PBEsol gives MoVTi₂N₂ (Imm2) (uniaxially strained by +1% along [010]) a mean atomic volume of 11.7 Å³ per atom.
r2SCAN gives NbVW2 (Cm) a density of electronic states g(E) within roughly 0.4 eV on either side of the Fermi level of 0.770 states/eV per atom.
WC gives a sheet of In3Al2GaSe6 (+2.25% biaxial strain in its plane) (remark: doubtful) an E_vac − E_VBM of 6.08 eV.
PET-OMat-S (machine-learned potential) gives Sn₃Si₃C₂ (P3m1) a formation enthalpy of 0.26 eV/atom.
LAK gives 2H-silicon carbide (biaxial ε_∥ = -1.5%, (0001) plane) a calculated minimum direct energy gap of 5.141 eV. Experimentally, unstrained SiC (3C, F-43m) has a smallest direct gap of 6.0 eV (298 K).
PBE+D3(BJ) gives a 2D sheet of GaIn₃Te₄ an electron affinity (EA) of 4.14 eV.
HSE06@PBE predicts that Mg₄Se₃Te (P3m1) (uniaxially strained by -0.8% along [11̄00]) has a calculated minimum direct energy gap of 2.416 eV.
PBE+D3(BJ) predicts that W3MoSe8 (P-6m2) (-3% biaxial strain in the (0001) plane) has a cell length a of 3.182 Å, a c-axis lattice parameter of 25.86 Å, a D_calc of 9.370 g cm⁻³, an average nearest-neighbor distance of 2.518 Å, a shortest Mo–neighbor distance in the first coordination shell of 2.511 Å and a maximum distance from Mo to its first-shell neighbors of 2.511 Å.
HSE06 predicts that Sc₂BeP₂S (P6̄m2) has a calculated minimum direct energy gap of 1.986 eV.
HSE06@PBE predicts that α-quartz silica (biaxial ε_∥ = -2%, (0001) plane) has a calculated band gap E_g of 7.63 eV. As measured, SiO2 (P3221) has an optical gap of 8.5 eV (the onset of absorption, not the exciton's peak, at 80 K, by optical absorption, on a single crystal).
SevenNet-l3i5+D3(BJ) (machine-learned potential) gives SnZrBa₂O₆ (P4/mmm) (uniaxially strained by +1% along [100]) a mean atomic volume of 14.9 Å³ per atom.
r2SCAN gives Na₂O (sodium oxide) (Pn3̄m) a lowest ω_opt(Γ) (< 0 if imaginary) of -43.41 cm^-1.
MACE-MPA-0 (machine-learned potential) predicts that CrMo₂N₃ (R3̄) has a Voigt–Reuss–Hill shear modulus of 193.7 GPa, a VRH Young's modulus of 500.9 GPa, an elastic stiffness c11 of 623.7 GPa, an elastic stiffness c12 of 260.6 GPa, an elastic stiffness c13 of 277.7 GPa and an elastic stiffness c33 of 779.0 GPa.
PBEsol gives Ni₆ZrCaB (P4mm) a formation enthalpy of -0.32 eV/atom.
PBE predicts that Ga₂InBAs₄ (P3m1) has a D_calc of 5.182 g cm⁻³, an average nearest-neighbor distance of 2.374 Å, a cell length a of 3.965 Å, a c-axis lattice parameter of 13.29 Å and an average first-shell bond length around the As site of 2.437 Å.
r2SCAN+D3(BJ) gives Ga₆PAs₅ (Cm) (biaxial ε_∥ = -0.75%, (001) plane) a direction-averaged hole mass m_h (harmonic mean) of 0.129 mₑ.
GW (G0W0@PBE) gives InScN₂ (R3̄m) (biaxial ε_∥ = +1%, (0001) plane) a calculated minimum direct energy gap of 2.807 eV.
PBEsol predicts that Bi₂WO₆ (bismuth tungstate) (Aea2) (uniaxially strained by +1.6% along [001]) has a mean atomic volume of 13.9 Å³ per atom. Measurements on unstrained Bi2WO6 (Pca21) find a volume of 13.55 Å³/atom (diffraction).
LDA predicts that Li2MnCl4 (Fmmm) has a total magnetic moment per atom of 0.00 μB/atom.
PBEsol gives a sheet of Ga2TeSe (+2% uniaxial strain in its plane, at right angles to a shortest lattice vector, other dimensions held) (remark: doubtful) an electron affinity (EA) of 4.32 eV.
PBE+D3(BJ) gives MgCaCl₄ (P3̄m1) a calculated band gap E_g of 5.00 eV.
LDA predicts that NiWO4 (Cmmm) (spins alternating (010) planes) has a density of electronic states g(E) within roughly 0.4 eV on either side of the Fermi level of 0.419 states/eV per atom and a maximum spin magnetic moment on a single atom of 0.978 Bohr magnetons. As measured, NiWO4 (P2/c) has an ordered moment of 2.25 μB (single crystal, for Ni, single-crystal neutron diffraction).
LDA predicts that WCuS₄ (P1̄) has a mean atomic volume of 17.8 Å³ per atom.
PBE+D3(BJ) gives Al₂SeS (R3m) (under 4.5 GPa pressure) a cell length a of 3.555 Å, a c-axis lattice parameter of 45.37 Å, a D_calc of 3.310 g cm⁻³, an average nearest-neighbor distance of 2.347 Å, a shortest Se–neighbor distance in the first coordination shell of 2.392 Å and a maximum distance from Se to its first-shell neighbors of 2.393 Å.